With hybrid DFT (HSE06), we obtain for InGeTe3 [R-3, #148] a calculated energy band gap of 1.14 eV.

Experimentally, Ba2YCu3O6 (P4/mmm) has an optical gap of 1.5 eV (single crystal, 300 K, approximate absorption edge, reflectance-derived optical conductivity). Calculations on tetragonal Ba2YCu3O6 with r2SCAN+U yield a calculated energy band gap of 0.88 eV.

With hybrid DFT (HSE06), we obtain for Ba2HfO4 [I4/mmm, #139] a calculated energy band gap of 4.85 eV.

Calculations on Ag4TeSe2 [C2/m, #12] with DFT (r2SCAN) yield a calculated energy band gap of 0.10 eV.

Measurements on Sc2O3 (Ia-3) find a band gap of 6.3 eV. With DFT (r2SCAN), we obtain for Sc2O3 [R-3c] a calculated energy band gap of 4.75 eV.

Calculations on AgZn2AlSe4 [I-42m, #121] with DD-RSH-CAM with spin-orbit coupling yield a calculated energy band gap of 2.74 eV.

Calculations on BaCd(CO3)2 [R-3] with r2SCANh yield a calculated energy band gap of 5.18 eV.

Calculations on Y3CoO6 [R-3, #148] with hybrid DFT (HSE06) yield a calculated energy band gap of 4.51 eV.